First-principles data

[PBEsol] Mn6NiAlC2 (P4/mmm, tetragonal): calculated density = 6.922 g cm⁻³, mean nearest-neighbour distance = 2.027 Å, cell length a = 3.740 Å, unit-cell parameter c = 7.533 Å, mean Ni-site bond distance (CN = 12) = 2.664 Å
[PBEsol] CoMnCSe (Pmn21, orthorhombic): calculated density = 7.088 g cm⁻³, mean nearest-neighbour distance = 2.010 Å, cell length a = 2.872 Å, lattice constant b = 6.655 Å, unit-cell parameter c = 5.023 Å, mean Se-site bond distance (CN = 7) = 2.566 Å
[PBE] vacancy-ordered double perovskite Cs2SnI6, biaxially strained by +1% in the (110) plane: calculated density = 4.300 g cm⁻³, mean nearest-neighbour distance = 3.205 Å, shortest I–neighbor distance in the first coordination shell = 2.911 Å, maximum distance from I to its first-shell neighbors = 2.915 Å, out-of-plane strain ε_⊥ for the (110) orientation = -0.650 %
[PBE] Cr2PGe (P-6m2, hexagonal): calculated density = 6.627 g cm⁻³, mean nearest-neighbour distance = 2.347 Å, cell length a = 3.028 Å, unit-cell parameter c = 6.552 Å, mean Ge-site bond distance (CN = 6) = 2.501 Å
[PBEsol] ordered CsI0.5Br0.5 (Fm-3m, cubic), biaxially strained by +0.8% in the (001) plane: calculated density = 4.570 g cm⁻³, mean nearest-neighbour distance = 3.821 Å, shortest I–neighbor distance in the first coordination shell = 3.821 Å, maximum distance from I to its first-shell neighbors = 3.821 Å, out-of-plane strain ε_⊥ for the (001) orientation = -0.423 %
[PBE] V2Se8I (I422): calculated density = 4.780 g cm⁻³, mean nearest-neighbour distance = 2.485 Å, cell length a = 9.764 Å, unit-cell parameter c = 12.54 Å, mean V-site bond distance (CN = 8) = 2.571 Å
[PBE] CuInGaO4 (Imma, orthorhombic): calculated density = 6.160 g cm⁻³, mean nearest-neighbour distance = 2.040 Å, cell length a = 6.046 Å, lattice constant b = 6.354 Å, unit-cell parameter c = 8.759 Å, mean Cu-site bond distance (CN = 4) = 2.043 Å
[r2SCAN] CuZnNI (R3m): calculated density = 6.587 g cm⁻³, mean nearest-neighbour distance = 2.301 Å, cell length a = 3.393 Å, unit-cell parameter c = 20.47 Å, mean Cu-site bond distance (CN = 3) = 2.283 Å
[PBE] BaSrHf2O6 (Fm-3m, cubic): calculated density = 7.782 g cm⁻³, mean nearest-neighbour distance = 2.256 Å
[PBEsol] CdZn3Se4 (Pm): calculated density = 5.467 g cm⁻³, mean nearest-neighbour distance = 2.459 Å, cell length a = 6.660 Å, lattice constant b = 4.044 Å, unit-cell parameter c = 7.042 Å, conventional-cell β = 90.06 °
[PBEsol] SrInGe (Pnma): calculated density = 5.818 g cm⁻³, mean nearest-neighbour distance = 2.950 Å, cell length a = 7.500 Å, lattice constant b = 4.486 Å, unit-cell parameter c = 9.334 Å, mean Ge-site bond distance (CN = 9) = 3.133 Å
[PBEsol] Pb2BiTaO6 (P4/mmm, tetragonal): calculated density = 9.988 g cm⁻³, mean nearest-neighbour distance = 2.223 Å, cell length a = 4.206 Å, unit-cell parameter c = 8.463 Å, mean Ta-site bond distance (CN = 2) = 1.932 Å
[PBEsol] cubic perovskite CsCdF3 (Pm-3m, cubic), biaxially strained by -1.6% in the (001) plane: calculated density = 5.783 g cm⁻³, mean nearest-neighbour distance = 2.387 Å, shortest Cd–neighbor distance in the first coordination shell = 2.193 Å, maximum distance from Cd to its first-shell neighbors = 2.256 Å, out-of-plane strain ε_⊥ for the (001) orientation = 1.211 % [observed: unstrained CsCdF3 (perovskite (cubic), Pm-3m): density = 5.639 g/cm³ (298 K, X-ray)]
[PBE] RuAg2Co3 (P3m1): calculated density = 9.948 g cm⁻³, mean nearest-neighbour distance = 2.536 Å, cell length a = 2.691 Å, unit-cell parameter c = 13.13 Å, mean Ag-site bond distance (CN = 12) = 2.812 Å
[PBE+D3(BJ)] WVAs2Cl2 (P-6m2, hexagonal): calculated density = 7.263 g cm⁻³, mean nearest-neighbour distance = 2.547 Å, cell length a = 2.970 Å, unit-cell parameter c = 13.64 Å, mean V-site bond distance (CN = 6) = 2.568 Å
[PBE+D3(BJ)] ZrSSe (C2/m, monoclinic): calculated density = 4.835 g cm⁻³, mean nearest-neighbour distance = 2.588 Å, cell length a = 13.35 Å, lattice constant b = 3.686 Å, unit-cell parameter c = 6.378 Å, conventional-cell β = 117.7 °
[PBE] Nb2CSn MAX phase (P63/mmc): calculated density = 8.180 g cm⁻³, mean nearest-neighbour distance = 2.403 Å, cell length a = 3.268 Å, unit-cell parameter c = 13.89 Å, mean Nb-site bond distance (CN = 3) = 2.204 Å [observed: density = 8.4 g/cm³ (theoretical density from lattice parameters), a = 3.238 Å (powder, X-ray diffraction)]
[PBEsol] Ti2IrCo5 (Amm2, orthorhombic): calculated density = 10.36 g cm⁻³, mean nearest-neighbour distance = 2.476 Å, cell length a = 4.099 Å, lattice constant b = 5.142 Å, unit-cell parameter c = 8.861 Å, mean Ti-site bond distance (CN = 12) = 2.561 Å
[r2SCAN] FeTaO4 (C2/m): calculated density = 6.489 g cm⁻³, mean nearest-neighbour distance = 1.908 Å, cell length a = 12.58 Å, lattice constant b = 3.849 Å, unit-cell parameter c = 6.664 Å, conventional-cell β = 107.4 °
[r2SCAN] CuPt-ordered In0.5Ga0.5Sb (R3m, rhombohedral): calculated density = 5.542 g cm⁻³, mean nearest-neighbour distance = 2.706 Å, cell length a = 4.488 Å, unit-cell parameter c = 22.05 Å, minimum Ga–neighbor distance d_min = 2.656 Å
[LDA] NaMoN3 (Pm-3m, cubic): calculated density = 4.439 g cm⁻³, mean nearest-neighbour distance = 2.122 Å, cell length a = 3.920 Å, mean N-site bond distance (CN = 2) = 1.960 Å
[PBE+D3(BJ)] VSeTe (R3m, rhombohedral): calculated density = 6.638 g cm⁻³, mean nearest-neighbour distance = 2.547 Å, cell length a = 3.420 Å, unit-cell parameter c = 19.08 Å, mean V-site bond distance (CN = 6) = 2.583 Å
[PBEsol] MgZnGa4O8 (F-43m, cubic): calculated density = 5.658 g cm⁻³, mean nearest-neighbour distance = 1.978 Å, cell length a = 8.354 Å, mean Ga-site bond distance (CN = 6) = 1.999 Å
[r2SCAN+D3(BJ)] In3SbTe6 (R3m, rhombohedral): calculated density = 6.477 g cm⁻³, mean nearest-neighbour distance = 2.950 Å, cell length a = 4.257 Å, unit-cell parameter c = 60.37 Å, mean In-site bond distance (CN = 6) = 3.010 Å
[PBEsol] Hf2SiN4 (Cc, monoclinic): calculated density = 9.136 g cm⁻³, mean nearest-neighbour distance = 1.870 Å, cell length a = 6.650 Å, lattice constant b = 10.37 Å, unit-cell parameter c = 5.691 Å, conventional-cell β = 125.2 °
[PBEsol] Co3Fe (Pm-3m, cubic): calculated density = 9.093 g cm⁻³, mean nearest-neighbour distance = 2.467 Å, cell length a = 3.489 Å, mean Co-site bond distance (CN = 12) = 2.467 Å
[PBEsol] HfZr2NbO8 (P2/m, monoclinic): calculated density = 7.607 g cm⁻³, mean nearest-neighbour distance = 2.158 Å, cell length a = 6.142 Å, lattice constant b = 3.561 Å, unit-cell parameter c = 6.154 Å, conventional-cell β = 109.3 °
[PBE+D3(BJ)] MoWS2Se2 (P-6m2, hexagonal): calculated density = 7.491 g cm⁻³, mean nearest-neighbour distance = 2.468 Å, cell length a = 3.211 Å, unit-cell parameter c = 12.46 Å, mean Mo-site bond distance (CN = 6) = 2.515 Å
[PBE] Na2H2AsCl (Pm, monoclinic): calculated density = 2.132 g cm⁻³, mean nearest-neighbour distance = 2.156 Å, cell length a = 4.075 Å, lattice constant b = 3.766 Å, unit-cell parameter c = 8.041 Å, conventional-cell β = 91.52 °
[PBE] Ba2Sn2N3F3 (Cm): calculated density = 5.851 g cm⁻³, mean nearest-neighbour distance = 2.277 Å, cell length a = 6.095 Å, lattice constant b = 6.095 Å, unit-cell parameter c = 9.337 Å, conventional-cell β = 90.04 °
[PBE+D3(BJ)] CuAsCl4 (C2/m, monoclinic): calculated density = 3.393 g cm⁻³, mean nearest-neighbour distance = 2.487 Å, cell length a = 11.75 Å, lattice constant b = 3.595 Å, unit-cell parameter c = 6.531 Å, conventional-cell β = 96.12 °
[rev-vdW-DF2] SnReSe4 (P2/m, monoclinic): calculated density = 7.400 g cm⁻³, mean nearest-neighbour distance = 2.556 Å, cell length a = 5.572 Å, lattice constant b = 3.629 Å, unit-cell parameter c = 6.899 Å, conventional-cell β = 92.92 °